{"compound": "Al2PSb", "space_group": "R3m", "system": "(11-20) surface, 6.2 Å film", "method": "rSCAN", "remark": "doubtful: so small a gap may close between the k-points", "calculated band gap [eV]": 0.02}
{"compound": "Ta2O5", "space_group": "Cmmm, no. 65", "method": "DFT-r2SCAN", "calculated band gap [eV]": 2.64, "measured": "Ta2O5 (phase not stated): band gap = 4.2 eV (300 K)"}
{"compound": "CSi3", "space_group": "R3m", "system": "(11-20) surface, 3.4 Å film", "method": "DFT-PBEsol", "calculated band gap [eV]": 0.61}
{"compound": "rhombohedral Sb2Se3", "system": "nanosheet, 3-layer slab", "method": "PBE+D3", "calculated band gap [eV]": 0.29, "measured": "bulk Sb2Se3 (orthorhombic, Pnma): band gap = 1.2 eV"}
{"compound": "Ir2Co3", "space_group": "Immm, no. 71", "system": "(001)-oriented surface, film thickness 12.9 Å", "method": "DFT (LDA)", "calculated band gap [eV]": 0.00}
{"compound": "Si3GeC2", "space_group": "Pm, no. 6", "method": "DFT-PBE", "calculated band gap [eV]": 0.00}
{"compound": "3R-WS2", "space_group": "R3m, no. 160", "system": "nanosheet, 2-layer slab", "method": "PBE+rVV10L", "calculated band gap [eV]": 1.40, "measured": "WS2 (R3m): optical gap = 2.0 eV (nanostructure, 1 layer, 295 K, photoluminescence)"}
{"compound": "NaYS2", "space_group": "R-3m, no. 166", "system": "(11-20)-oriented surface, film thickness 4.0 Å", "method": "HSE06@PBE", "calculated band gap [eV]": 4.14, "measured": "NaYS2 (R-3m): band gap = 4.01 eV (doped, band edge in photoluminescence excitation)"}